Simulation summary

Task: estimate the r2SCAN result for Sc$_3$InN$_4$ (No. 139) (at 1.5 gigapascals).
Answer: calculated smallest valence-to-conduction band gap at the same k-point 1.100 eV

In the lab, ZnAl2Se4 (I-4) shows a band gap of 3.52 eV (at 13 K, by optical spectroscopy, on a single crystal).
Q: What does PBEsol+D3(BJ) give for ZnAl2Se4 (I-42m) (-1% biaxial strain in the (110) plane)?
A: The calculated smallest valence-to-conduction band gap at the same k-point is 1.956 eV.